First-principles data

formula, space group, case, theory, remark, result, expt.
HfS3, "P2_1/m, #11", +3% uniaxial deformation along [100], r²SCAN+D3(BJ), -, frequency of the lowest Γ-point optical mode (negative values denote imaginary frequencies) 65.35 cm-1, -
diamond cubic Sn, -, -, PET-OMAD-S (machine-learned potential), without LO-TO splitting, top zone-centre optical mode 183 cm-1, "Sn (alpha (diamond cubic), Fd-3m): highest zone-centre phonon = 196.7 cm⁻¹ (film, 300 K, Raman mapping)"
TiHf2S4Se2, "P-3m1, #164", -, r²SCAN+rVV10, doubtful: the gap is so narrow that the bands may be inverted, CBM effective mass 0.48 m₀, -
K3AlP2, Ibam, +0.8% biaxial strain in the (001) plane, vdW-DF-cx, -, volume per atom 28.9 Å³ per atom, unstrained K3AlP2 (P-1): volume = 29.67 Å³/atom (diffraction)
AuCuInGaTeSe3, "P1, #1", -, GGA-PBEsol, -, K_0 61 GPa, -
SnPb3, "P-4m2, #115", -, PBEsol+D3(BJ), -, DOS near E_F (about ±0.4 eV) 0.265 states/eV per atom, -
ZnCrF6, R-3, -, vdW-DF-cx, -, maximum local spin moment 1.827 Bohr magnetons, -
CoB, "Cmcm, #63", -, GGA-PBEsol, -, λ_ep 0.187; electron MFP at 300 K 12.34 nm, -
La2YSn, "P4/mmm, #123", -, HSE, -, K_0 46 GPa, -
PdAuIn2, "P-3m1, #164", -, GGA-PBEsol, -, electrical resistivity at 300 K 8.1 uOhm cm, -
Tl2PtBr4Cl2, I4/mmm, -, WC, -, CBM effective mass 0.40 m₀, -
La2CdCu, "P4/mmm, #123", -, r²SCAN, without LO-TO splitting, top zone-centre optical mode 109 cm-1, -
BaTlO6I, P312, -, r²SCAN+rVV10, -, volume per atom 16.5 Å³ per atom, -
SiGe, P4322, +1.2% uniaxial strain along [001], PET-OMAD-S (machine-learned potential), -, total energy per atom referenced to zero strain 0.870 meV atom⁻¹; tension-positive uniaxial stress 1.086 GPa, -
CoAuAg2, "R3m, #160", -, HSE, -, calculated energy band gap 0.00 eV, -
CuCd, "Pnma, #62", -, SevenNet-0 (machine-learned potential), -, E_form 0.06 eV/atom, -
Lu2PdAg, "P4/mmm, #123", +1.5% uniaxial deformation along [110], GGA-PBEsol, -, total energy per atom referenced to zero strain 1.406 meV atom⁻¹; tension-positive uniaxial stress 1.587 GPa, -
V2AlZn5, "C222, #21", -, r²SCAN, -, frequency of the lowest Γ-point optical mode (negative values denote imaginary frequencies) 69.33 cm-1, -
CdPbAs2, "P-4m2, #115", -, vdW-DF2, without LO-TO splitting, top zone-centre optical mode 164 cm-1, -
ordered Ge0.5Si0.5O2, "Cmmm, #65", +3% shear deformation between [001] and [100], DFT-LDA, -, total energy per atom referenced to zero strain 5.285 meV atom⁻¹; σ_shear 6.725 GPa, -
BaSrGa4O8, "F-43m, #216", -, r²SCAN+D4, -, CBM effective mass 0.30 m₀, -
wurtzite InSb, -, -, N12-SX, -, calculated lowest direct band-gap energy E_dir 0.301 eV, "InSb (zincblende, F-43m): band gap = 0.18 eV (298 K)"
TiTaAu, "P4/nmm, #129", -, GGA-PBEsol, -, volume per atom 16.8 Å³ per atom, -
Mg2In2IBr3Cl2, Fmmm, -, HSE, doubtful: the cell and its end members may not have kept one structure, mixing energy relative to MgInBr2Cl and MgInI2Cl in the P4/mmm structure 6.173 meV atom⁻¹, -